Within HISS, orthorhombic InGa2AlAs4 (Amm2, orthorhombic) is found to have an ω_max(Γ) of the simulation cell of 366.5 cm⁻¹ and a ΔE_mix vs. Amm2 In3AlAs4 and Amm2 Ga3AlAs4 of 17.78 meV/atom.
Within GGA-PBEsol, monoclinic Cu2MgSiSeSTe2 (Cm, monoclinic) is found to have a volume of 23.2 Å³ per atom.
Within r²SCAN, CdGeP2 chalcopyrite ((001) plane strained biaxially by +0.5%) is found to have a lowest zone-center optical phonon frequency (negative if imaginary) of 64.96 cm⁻¹.
rhombohedral CaLaS2 (R-3m, rhombohedral) was studied in r²SCAN, where its theoretical density equals 4.155 g/cm3, its average nearest-neighbour interatomic distance equals 2.873 angstrom, its lattice parameter a equals 4.074 angstrom, its unit cell dimension c equals 20.28 angstrom and its ⟨d⟩ from the La site to its 6 NNs equals 2.945 angstrom.
Within SOGGA11, cubic NiSiP (F-43m, cubic) is found to have a lowest zone-center optical phonon frequency (negative if imaginary) of 190.8 cm⁻¹.
Within rVV10, trigonal HfPtSe3Te (P3m1, trigonal) ((0001) plane strained biaxially by +1.5%) is found to have a lowest zone-center optical phonon frequency (negative if imaginary) of 23.37 cm⁻¹.
Within M08-HX, monoclinic SrCaMgS3 (C2/c, monoclinic) is found to have a calculated Eg (direct) of 6.144 eV.
Within r2SCAN+rVV10, paratellurite (TeO2) (uniaxial strain ∥ [100]: +2.4%) is found to have a volume of 14.5 Å³ per atom. In experiments on unstrained TeO2 (P41212), the volume is 14.66 Å³/atom (diffraction).
orthorhombic Cl3F (Cmc21, orthorhombic) (under 4 GPa pressure) was studied in HSE06+D3, where its lowest zone-center optical phonon frequency (negative if imaginary) equals -27.61 cm⁻¹.
hexagonal Mo4SnGeC2 (P-6m2, hexagonal) was studied in optPBE-vdW, where its ΔHf equals -0.05 eV per atom.
Within HSE, tetragonal TaVSi2As2 (P4mm, tetragonal) is found to have an incompressibility of 172 GPa.
Within GGA-PBEsol, tetragonal V5RuGe2 (P-4m2, tetragonal) is found to have a C33 of 441.8 GPa, a C44 of 109.9 GPa, a VRH Poisson's ratio of 0.265, a polycrystalline P-wave velocity of 6.924 km/s, a transverse acoustic velocity vT in polycrystalline form of 3.913 km/s and a ΘD (elastic) of 551.8 K.
monoclinic SrBiBO4 (C2/m, monoclinic) was studied in r2SCAN+D3(BJ)-ATM, where its ΔHf equals -2.39 eV per atom.
rhombohedral SrBi2ZrO6 (R-3, rhombohedral) was studied in MACE-MPA-0 (machine-learned potential), where its ΔHf equals -2.32 eV per atom.
Within GGA-PBEsol, stannite Cu2CdSnSe4 (I-42m, tetragonal) ((100) in-plane biaxial strain of -3.6%, no out-of-plane cell relaxation) is found to have a strain-induced change in total energy of 28.34 meV/atom and an average in-plane stress (tensile positive) of -5.701 GPa.
rhombohedral CuGePS (R3m, rhombohedral) was studied in HSE, where its calculated Eg (direct) equals 0.651 eV.